Ca4Zr3PbO12 in #229
functional: MACE-MPA-0 (machine-learned potential)
volume: 14.6 Å³/atom

Li3PO4 in P-3m1
functional: rVV10
volume: 10.1 Å³/atom
experimental value: Li3PO4 (Pnma): volume = 9.85 Å³/atom (diffraction)